| compound | space group | case | observed | theory | formation energy [eV/atom] |
|---|---|---|---|---|---|
| HfCo3B2 | P6/mmm | - | - | r2SCAN+rVV10 | -0.5 |
| Ba<sub>2</sub>Lu<sub>2</sub>O<sub>5</sub> | Ima2, no. 46 | - | - | r2SCAN+rVV10 | -3.4 |
| Y2Au2Sn | P42/mnm | - | - | r2SCAN+rVV10 | -0.9 |
| Th3Ni3Sb4 | I-43d | - | - | HSE06+D3 | -1.2 |
| BaSr<sub>3</sub>Ti<sub>4</sub>O<sub>12</sub> | I4mm, no. 107 | - | - | HSE06 | -3.3 |
| MoNi<sub>2</sub>Rh | Pmm2, no. 25 | - | - | r2SCAN | -0.1 |
| Zr<sub>27</sub>BC<sub>27</sub> | P3m1, no. 156 | nonmagnetic calculation | - | r2SCAN | -0.9 |
| BaAl<sub>2</sub>Si<sub>2</sub>O<sub>8</sub> | P-3, no. 147 | - | BaAl2Si2O8 (phase not stated): formation enthalpy = -4222.1 kJ/mol (298 K) | r2SCAN+rVV10 | -3.3 |
| Sn<sub>4</sub>SeS<sub>3</sub> | Pm, no. 6 | - | - | r2SCAN+rVV10 | -0.5 |
| ZnSb<sub>2</sub>F<sub>8</sub> | C2/m, no. 12 | - | - | r2SCAN+rVV10 | -2.5 |
| CaMgGa<sub>3</sub> | I-4m2, no. 119 | nonmagnetic calculation | - | r2SCAN+rVV10 | -0.4 |
| LaY7V8O32 | I-4 | - | - | r2SCANh | -3.3 |
| Ag<sub>2</sub>SnTe<sub>2</sub>S | Cc, no. 9 | - | - | r2SCAN | -0.2 |
| Zr2Ni2Pb | Cmmm | - | - | r2SCAN | -0.4 |
| MgIn<sub>2</sub>Te<sub>4</sub> | R-3m, no. 166 | - | - | r2SCAN+rVV10 | -0.6 |
| Li<sub>3</sub>Pb | Fm-3m, no. 225 | - | - | r2SCAN+rVV10 | -0.4 |
| KC<sub>3</sub>O<sub>4</sub>N<sub>3</sub> | P2<sub>1</sub>/m, no. 11 | - | - | r2SCAN | -0.5 |
| Sc<sub>3</sub>GeSe<sub>2</sub> | Immm, no. 71 | - | - | r2SCAN+rVV10 | -1.6 |
| Li<sub>2</sub>SrSe<sub>2</sub> | P-3m1, no. 164 | - | - | r2SCAN+rVV10 | -1.8 |
| beta-Na<sub>2</sub>U<sub>2</sub>O<sub>7</sub> | - | - | Na2U2O7 (phase not stated): formation enthalpy = -3196.1 kJ/mol, or -3.0114 eV/atom (298.15 K, solution calorimetry) | r2SCAN | -3.0 |
| Ni2AuSn4 | R-3m | - | - | r2SCAN+rVV10 | -0.2 |
| HgIn<sub>2</sub>Te<sub>2</sub> | P2<sub>1</sub>/m, no. 11 | - | - | r2SCAN+rVV10 | -0.3 |
| KTiTaO5 | Pnma | - | - | HSEsol | -3.0 |
| La3ZnAlS7 | P63 | - | - | HSE06 | -1.9 |
| wurtzite CoO | P6<sub>3</sub>mc, no. 186 | - | CoO (cubic, Fm-3m): formation enthalpy = -239.3 kJ/mol (298 K) | r2SCAN | -1.1 |
| LaZn<sub>11</sub> | I4<sub>1</sub>/amd, no. 141 | - | formation enthalpy = -257 kJ/mol (give or take 0.024, at 298 K, by solution calorimetry in tin) | r2SCAN | -0.3 |
| PrPt<sub>2</sub>Al<sub>3</sub> | C2/m, no. 12 | - | - | r2SCAN | -1.1 |
| Mn<sub>5</sub>Ga | Cmmm, no. 65 | - | - | r2SCAN | -0.1 |
| MgTi<sub>11</sub>B<sub>24</sub> | R-3m, no. 166 | - | - | r2SCAN | -1.0 |
| PtAu | R-3m | - | - | r2SCAN | 0.0 |
| Cu<sub>2</sub>WO<sub>4</sub> | P-1, no. 2 | - | - | HSE06 | -1.4 |
| Ag<sub>2</sub>BeSiO<sub>4</sub> | I-4, no. 82 | - | - | r2SCAN | -1.9 |